Simulation summary

[HSE06@PBE] rutile MgF2 [P42/mnm], -1.5% uniaxial strain along [100]: calculated E_g = 9.37 eV; vs expt.: unstrained MgF2 (P42/mnm): optical gap 11.8 eV (single crystal, approximate one-photon absorption edge)
[LDA] Al4TeSeS2 [#156], +3% uniaxial strain along [11-20]: calculated E_g = 0.18 eV
[PBEsol] MgZnSi2O6 [C2/c], +2.25% shear strain between [100] and [010] (remark: doubtful): harmonic mean of the directional hole effective masses = 4.725 m0
[PBE] ordered Ge0.25Si0.75C [#156], at 10 GPa: harmonic mean of the directional hole effective masses = 0.637 m0
[r²SCAN] Ti2HfBa3O9 [#25], +1.6% uniaxial strain along [010]: cell parameter a = 4.046 Å, b-axis lattice constant = 12.27 Å, c = 4.110 Å, mass density = 6.759 g/cc, ⟨d_NN⟩ = 2.130 Å, d_min(O–first shell) = 1.837 Å
[LDA] hexagonal La2O3 [P-3m1], -1.5% uniaxial strain along [1-100]: volume = 15.8 Å3/atom; vs expt.: unstrained La2O3 (Ia-3): volume 18.62 Å³/atom (diffraction)
[PBEsol] BiAgAuPd [#166], at 5 GPa: calculated E_g = 0.00 eV
[PBE] Ta2O5 [#65], +2% uniaxial strain along [010], other dimensions held: lowest optical-branch frequency at the BZ center (negative for an imaginary mode) = 22.62 cm^-1, relative permittivity ε_r (electronic contribution, averaged over directions) = 5.459, direction-averaged n(0) = 2.336; vs expt.: unstrained Ta2O5 (phase not stated): electronic permittivity 4.84 (refractive index squared), refractive index 2.28 (at 400 nm)
[LDA (VWN)] Zr2MoN3 [#164]: density of states within about 0.2 eV of the Fermi energy = 0.490 states/eV per atom
[r²SCAN+D3(BJ)] MoW2NbS8 [#25]: volume = 18.2 Å3/atom
[MACE-MPA-0 (machine-learned potential)] AlGaIn2S6 [#8]: volume = 21.7 Å3/atom
[PBE+U] KCo3Al8O17 [R3m]: net magnetization = 0.00 μB per atom
[HSE06@PBE] MgPb2Se2Te [#164], +2.4% uniaxial strain along [0001]: calculated minimum direct energy gap = 1.325 eV
[PBE] Fe3NiB4 [Imm2]: density of states within about 0.2 eV of the Fermi energy = 0.471 states/eV per atom, spin polarization around the Fermi energy = -56.22 %, maximum site-projected spin moment = 1.489 μB
[PBEsol] YSc2N3 [P-3m1], +1% biaxial strain in the (0001) plane, other dimensions held: calculated E_g = 0.00 eV
[PBEsol] PdTe2 [#164], +2% uniaxial strain along [1-100], other dimensions held: lowest optical-branch frequency at the BZ center (negative for an imaginary mode) = 76.44 cm^-1